DFT results

Ba2AuP in Fm-3m | DFT-r2SCAN | electron effective mass: 0.17 m_0
Li2CdBr4 in P-42m | DFT-r2SCAN (remark: without LO-TO splitting) | highest phonon wavenumber at q = 0 (without LO–TO splitting): 330 1/cm
BaCaSb in P4/nmm, No. 129 | DFT-r2SCAN | atomic volume: 37.3 Å³ per atom
YTaN<sub>2</sub>O in Fmm2, No. 42 | DFT-HSE06 | theoretical energy band gap: 2.46 eV [measured: YTaN2O (alloy, Pnma): band gap 2.1 eV (diffuse reflectance)]
Ag<sub>2</sub>ZnGa in Cmmm, No. 65 | DFT-PBEsol | formation energy from the elements: -0.02 eV/atom
Cs2TaSCl5 in I4mm | N12 (remark: doubtful) | m<sub>h</sub>* (harmonic average over directions): 2.332 m_0
Ta<sub>2</sub>Nb<sub>2</sub>GeSi in P4mm, No. 99, on the lattice of Ta2Zr2GeSi | DFT-HSE06 | theoretical energy band gap: 0.00 eV
Au<sub>2</sub>In<sub>2</sub>TeSe<sub>3</sub> in C2, No. 5 | MACE-MPA-0 (machine-learned potential) (remark: without LO-TO splitting) | highest phonon wavenumber at q = 0 (without LO–TO splitting): 186 1/cm
RhCo<sub>5</sub> in P4/mmm, No. 123 | DFT-PBEsol | elastic stiffness constant C<sub>13</sub>: 203.8 GPa | elastic stiffness constant C<sub>33</sub>: 300.5 GPa | elastic stiffness constant C<sub>44</sub>: 166.8 GPa | largest local spin magnetic moment μ<sub>spin</sub>: 1.713 Bohr magnetons | Poisson's ratio (Hill): 0.297 | longitudinal sound velocity v<sub>l</sub> (polycrystalline): 6.255 km/s
TaNbCo<sub>2</sub>SiGe in I-4, No. 82 | DFT-HSE06 | theoretical energy band gap: 1.75 eV
W<sub>2</sub>Mo<sub>2</sub>SSe<sub>7</sub> in P3m1, No. 156 | HISS | theoretical energy band gap: 0.90 eV
Zn<sub>5</sub>SeTe<sub>4</sub> in R3m, No. 160 | LC-ωPBE | theoretical minimum vertical band gap: 6.045 eV
CaCo<sub>2</sub>SiP in I4mm, No. 107 | HISS | electronic DOS in a window of about ±0.2 eV centered on the Fermi energy: 0.190 states/eV per atom
Zr2Ru3PtSi3 in Amm2 | DFT-r2SCAN | ρ: 9.331 g/cm³ | ⟨d<sub>NN</sub>⟩: 2.510 Å | a: 3.826 Å | b-axis lattice constant: 10.71 Å | unit cell dimension c: 6.642 Å | average distance from the Pt site to its 5 nearest neighbors: 2.570 Å
MoSi2-type Ti<sub>2</sub>Pd in I4/mmm, No. 139, -2.25% uniaxial strain along [100] | DFT-HSE06 | lowest optical phonon frequency at Γ (imaginary shown as negative): 148.9 1/cm
ZrIrP in F-43m, No. 216 | r²SCAN+D3(BJ)+SOC | atomic volume: 17.9 Å³ per atom
InAl3N3P in Amm2, on the lattice of GaAl3N3P | DFT-HSE06 (remark: without LO-TO splitting) | highest phonon wavenumber at q = 0 (without LO–TO splitting): 653 1/cm
BaBrI in P4/nmm, No. 129 | DFT-r2SCAN | a: 5.169 Å | unit cell dimension c: 8.764 Å | ρ: 4.881 g/cm³ | ⟨d<sub>NN</sub>⟩: 3.372 Å | average nearest-neighbor distance around Ba (CN = 9): 3.558 Å [measured: BaBrI (Pnma): density 5.2 g/cm³ (single crystal, Eu-doped)]
CdBeZn<sub>2</sub>S<sub>4</sub> in P3m1, No. 156, +6.75% shear strain between [1-100] and [0001] | DFT-r2SCAN | ⟨d<sub>NN</sub>⟩: 2.271 Å | minimum first-shell distance around Zn: 2.310 Å | maximum distance from Zn to its first-shell neighbors: 2.341 Å
GaAl<sub>2</sub>B<sub>2</sub>As<sub>5</sub> in R3m, No. 160 | DFT-r2SCAN (remark: without LO-TO splitting) | highest phonon wavenumber at q = 0 (without LO–TO splitting): 663 1/cm
YRh<sub>2</sub>Ga<sub>2</sub>C in Fmmm, No. 69 | DFT-r2SCAN | electronic DOS in a window of about ±0.4 eV centered on the Fermi energy: 0.558 states/eV per atom | highest Gamma-point phonon wavenumber of the calculated cell: 835.6 1/cm
WSi<sub>3</sub>C<sub>4</sub> in Amm2, No. 38, -1.5% biaxial strain in the (001) plane | DFT-r2SCAN | atomic volume: 10.9 Å³ per atom
chalcopyrite copper aluminum telluride, +3% biaxial strain in the (100) plane | DFT-HSE06 | lowest optical phonon frequency at Γ (imaginary shown as negative): 60.09 1/cm
ScAuAg in I4mm, No. 107 | DFT-HSE06 | electronic DOS in a window of about ±0.2 eV centered on the Fermi energy: 0.281 states/eV per atom | avg. Fermi velocity v<sub>F</sub>: 6.790 10⁵ m/s | isotropic shear modulus μ (Hill approximation): 49.61 GPa | E<sub>Hill</sub>: 129.2 GPa | elastic stiffness constant C<sub>11</sub>: 140.1 GPa | elastic stiffness constant C<sub>12</sub>: 102.5 GPa